{"formula": "Ba2MoO6Y", "sg": "Fm-3m", "case": "(110)-oriented surface, d_slab = 5.9 Å", "xc": "DFT (LDA)", "density of states within about 0.2 eV of the Fermi level [states/eV per atom]": 0.593}
{"formula": "Ca2Al3", "sg": "Fdd2", "case": "(100) surface, 7.6 Å film", "xc": "TASK", "density of states within about 0.2 eV of the Fermi level [states/eV per atom]": 0.523}
{"formula": "In4MnRh5", "sg": "P4/mmm", "case": "(110)-oriented surface, d_slab = 4.5 Å", "xc": "optB88-vdW", "density of states within about 0.2 eV of the Fermi level [states/eV per atom]": 0.780, "spin polarisation near the Fermi level [%]": 8.60, "largest spin moment on one atom [μB]": 3.810}
{"formula": "Ag4Au5", "sg": "I4/mmm", "case": "(100)-oriented surface, d_slab = 13.0 Å", "xc": "DFT-PBEsol", "remark": "doubtful", "density of states within about 0.2 eV of the Fermi level [states/eV per atom]": 0.237}
{"formula": "PdSr2Zn", "sg": "R3m", "xc": "DFT-HSE06", "density of states within about 0.2 eV of the Fermi level [states/eV per atom]": 0.523}
{"formula": "Ru2Co3", "sg": "Immm", "xc": "DFT-HSE06", "density of states within about 0.2 eV of the Fermi level [states/eV per atom]": 0.534, "spin polarisation near the Fermi level [%]": -26.45, "largest spin moment on one atom [μB]": 2.091}
{"formula": "niobium disulphide", "sg": "P-6m2", "case": "nanosheet, 2-layer slab", "xc": "v2-sregTM", "density of states within about 0.2 eV of the Fermi level [states/eV per atom]": 0.908}
{"formula": "Co2Ge", "case": "(100) film, about 7 Å thick, with Pt for the outermost Co", "xc": "DFT (LDA)", "density of states within about 0.2 eV of the Fermi level [states/eV per atom]": 1.186, "spin polarisation near the Fermi level [%]": -53.95, "largest spin moment on one atom [μB]": 1.262}
{"formula": "MnNi2Sc3", "sg": "P4/mmm", "case": "(110)-oriented surface, d_slab = 8.8 Å", "xc": "DFT-r2SCAN", "density of states within about 0.2 eV of the Fermi level [states/eV per atom]": 0.718, "spin polarisation near the Fermi level [%]": -6.83, "largest spin moment on one atom [μB]": 3.923}
{"formula": "Ni3Si4", "sg": "C2/m", "case": "(001) surface, 13.5 Å film", "xc": "DFT-HSE06", "density of states within about 0.2 eV of the Fermi level [states/eV per atom]": 0.232}
{"formula": "Au4Bi2Ge", "sg": "P21/m", "case": "(110)-oriented surface, d_slab = 9.0 Å", "xc": "DFT-PBEsol", "density of states within about 0.2 eV of the Fermi level [states/eV per atom]": 0.327}
{"formula": "CLa6Sb2", "sg": "Fm-3m", "xc": "mBEEF", "density of states within about 0.2 eV of the Fermi level [states/eV per atom]": 1.221}
{"formula": "Ag4Cu", "sg": "P4/mmm", "case": "(110)-oriented surface, d_slab = 6.1 Å", "xc": "DFT-r2SCAN", "density of states within about 0.2 eV of the Fermi level [states/eV per atom]": 0.299}
{"formula": "CeRuSiH", "sg": "P4/nmm", "lab value": "ordered moment 1.68 μB (for Ce, 1.5 K, neutron powder diffraction)", "xc": "DFT-HSE06", "density of states within about 0.2 eV of the Fermi level [states/eV per atom]": 0.239, "spin polarisation near the Fermi level [%]": 18.88, "largest spin moment on one atom [μB]": 0.897}
{"formula": "AlTaTiW", "case": "(110)-oriented slab, thickness ≈ 12 Å, Ga substituted for the outermost Al", "xc": "DFT-PBEsol", "density of states within about 0.2 eV of the Fermi level [states/eV per atom]": 0.765}
{"formula": "Rh3Ta2", "sg": "Fdd2", "case": "(010)-oriented surface, d_slab = 13.1 Å", "xc": "DFT (LDA)", "density of states within about 0.2 eV of the Fermi level [states/eV per atom]": 0.907}
{"formula": "CHfNTi", "sg": "P4/mmm", "case": "(110)-oriented surface, d_slab = 4.4 Å", "xc": "DFT-PBEsol", "density of states within about 0.2 eV of the Fermi level [states/eV per atom]": 0.325}
{"formula": "Bi2GaIn6", "sg": "C2/m", "xc": "DFT-r2SCAN", "density of states within about 0.2 eV of the Fermi level [states/eV per atom]": 0.399}
{"formula": "Cr5Mo4", "sg": "I4/mmm", "case": "(110)-oriented surface, d_slab = 18.9 Å", "xc": "DFT-HSE06", "density of states within about 0.2 eV of the Fermi level [states/eV per atom]": 0.524}
{"formula": "Ag3Au2", "sg": "Fdd2", "case": "(010)-oriented surface, d_slab = 10.5 Å", "xc": "DFT (LDA)", "remark": "doubtful: a label or description may not fit the structure that was computed", "density of states within about 0.2 eV of the Fermi level [states/eV per atom]": 0.291}
{"formula": "ZrVGe", "sg": "I4/mmm", "case": "(001) surface, 14.4 Å film", "xc": "mBEEF", "density of states within about 0.2 eV of the Fermi level [states/eV per atom]": 0.531}
{"formula": "Pt8In", "sg": "I4/mmm", "xc": "DFT-HSE06", "density of states within about 0.2 eV of the Fermi level [states/eV per atom]": 0.752}
{"formula": "Al5Cu4Rh", "sg": "P4/m", "xc": "vdW-DF", "density of states within about 0.2 eV of the Fermi level [states/eV per atom]": 0.235}
{"formula": "TaNb3Ru4", "sg": "P4/mmm", "case": "(110) surface, 6.4 Å film", "xc": "DFT-PBEsol", "density of states within about 0.2 eV of the Fermi level [states/eV per atom]": 0.867}